| crystal | space group | case | method | remark | result | measured |
|---|---|---|---|---|---|---|
| Gd1 Pd3 | Pm-3m | - | r2SCAN+D3 | in its own antiferromagnetic order | net spin moment 0.00 Bohr magnetons per atom | saturation moment per atom = 1.75 μB (cubic AuCu3 type, 1.8 K, isothermal magnetisation) |
| Pb1 Pd3 | Pm-3m | - | r2SCAN+D4 | - | V/N 16.7 Å^3/atom | volume = 16.16 Å³/atom (diffraction) |
| rock-salt RbF | Fm-3m | - | vdW-DF3-opt2 | - | V/N 22.1 Å^3/atom | volume = 22.43 Å³/atom (diffraction) |
| S1 Se1 Zr1 | P3m1 | - | optB86b-vdW | - | E_f -1.50 eV per atom | - |
| Ba1 In2 O4 | P21/c | - | AM05 | - | calculated band gap 1.42 eV | band gap = 2.8 eV (monoclinic, powder, diffuse reflectance) |
| CuMnO2 | C2/m | - | r2SCANh | - | lattice parameter along the a axis 5.601 Å; unit-cell edge length b 2.870 Å; c-axis length 5.863 Å; angle β between lattice vectors a and c 103.97 ° | a = 5.592, b = 2.883, c = 5.892 Å (on the paper's own axes) |
| Nd3Te4 | I-43d | - | optB88-vdW | - | lattice parameter along the a axis 9.548 Å | a = 9.43 Å (diffraction) |
| L12 ScAl3 | Pm-3m | - | AM05 | - | shear modulus (isotropic average) 77.3 GPa; effective isotropic Young modulus Y 182 GPa; isotropic Poisson's ratio 0.176; elastic stiffness c11 192 GPa; elastic stiffness c12 44.2 GPa; elastic stiffness c13 44.2 GPa | shear modulus = 68.4 GPa (polycrystal, ultrasonic pulse echo), Young's modulus = 164.2 GPa (polycrystal, ultrasonic pulse echo), Poisson's ratio = 0.201 |
| omeiite (OsAs2) | Pnnm | - | DFT (PBE) | - | E_f -0.20 eV per atom | - |
| O2 Ru1 | P42/mnm | - | r2SCANh | - | V/N 10.5 Å^3/atom | volume = 10.46 Å³/atom (diffraction) |
| In1 K1 S2 | C2/c | - | PBE0 | - | V/N 28.6 Å^3/atom | volume = 27.91 Å³/atom (diffraction) |
| Se4 Sn2 Sr1 | Fdd2 | r2SCAN+rVV10 optimized structure | LC-ωPBE | it relaxed far from the starting structure | calculated band gap 6.10 eV | - |
| Heusler Ni2MnIn | - | - | LAK | - | site-resolved spin magnetic moment of Ni 0.86 μB; site-resolved spin magnetic moment of Mn 4.00 μB | ordered moment = 0.34 μB (for Ni, 15 K, XMCD), ordered moment = 3.7 μB (for Mn, 15 K, XMCD) |
| pyrite-type OsS2 | Pa-3 | - | PBE0 | - | V/N 14.7 Å^3/atom | volume = 14.79 Å³/atom (diffraction) |
| demicheleite-(I) (BiSI) | Pnma | - | PBE0 | it relaxed far from the starting structure | lattice parameter along the a axis 8.797 Å; unit-cell edge length b 4.175 Å; c-axis length 10.960 Å | a = 8.46, b = 4.14, c = 10.15 Å (diffraction, on the paper's own axes) |
| Fe1 Ge1 H6 O6 | P1 | - | r2SCAN0 | - | V/N 7.5 Å^3/atom | - |
| Au3 Ho1 | Pmmn | - | optB86b-vdW | - | lattice parameter along the a axis 4.985 Å; unit-cell edge length b 6.098 Å; c-axis length 5.099 Å | a = 4.966, b = 6.06, c = 5.086 Å (diffraction, on the paper's own axes) |
| N2 O6 Sr1 | Pa-3 | - | MS2 | - | E_f -1.09 eV per atom | formation enthalpy = -975.9 kJ/mol (298 K) |
| Cl4 Zr1 | P2/c | - | r2SCAN meta-GGA | - | V/N 29.4 Å^3/atom | volume = 27.82 Å³/atom (diffraction) |
| Ge3 Lu5 | P63/mcm | - | DFT (PBE) | - | V/N 23.2 Å^3/atom | - |
| scheelite LiLuF4 | - | - | SCAN | - | E_f -4.01 eV per atom | - |
| α-Mg2SiO4 | - | - | rev-vdW-DF2 | - | elastic stiffness c33 312 GPa; elastic stiffness c44 77.6 GPa; elastic stiffness c66 65.0 GPa | - |
| hashemite (BaCrO4) | - | - | r2SCAN0 | - | shear modulus (isotropic average) 15.5 GPa; effective isotropic Young modulus Y 42.6 GPa; isotropic Poisson's ratio 0.374; elastic stiffness c11 94.7 GPa; elastic stiffness c12 49.5 GPa; elastic stiffness c13 40.0 GPa | - |
| CdCl2-type CoCl2 | - | - | rVV10 | in its own antiferromagnetic order | net spin moment 0.00 Bohr magnetons per atom | - |
| Ge3 O11 Pb5 | P3 | - | r2SCAN+D4 | - | lattice parameter along the a axis 10.226 Å; c-axis length 10.709 Å | a = 10.19, c = 10.624 Å (diffraction) |
| CeRu4Sb12 | Im-3 | - | HSEsol | - | site-resolved spin magnetic moment of Ce 1.04 μB | - |
| C14 ScMn2 | P63/mmc | - | revPBE | - | E_f -0.13 eV per atom | - |
| alpha-CuInSe2 | - | - | vdW-DF-cx | - | elastic stiffness c33 77.3 GPa; elastic stiffness c44 29.5 GPa; elastic stiffness c66 29.4 GPa | - |
| I4 S1 Tl6 | P4/mnc | - | SCAN | - | E_f -0.61 eV per atom | formation enthalpy = -595 kJ/mol (at 298 K, by electromotive force measurements) |
| Eu2 Ge2 O1 S6 Zn1 | P-421m | - | PBE+D3 | - | E_f -1.29 eV per atom | - |
| Heusler Ni2TiAl | - | - | HSE06 hybrid DFT | - | V/N 12.5 Å^3/atom | - |
| bertrandite (Be4Si2O7(OH)2) | - | - | B3LYP | - | shear modulus (isotropic average) 79.3 GPa; effective isotropic Young modulus Y 182 GPa; isotropic Poisson's ratio 0.146; elastic stiffness c11 249 GPa; elastic stiffness c12 24.6 GPa; elastic stiffness c13 32.0 GPa | - |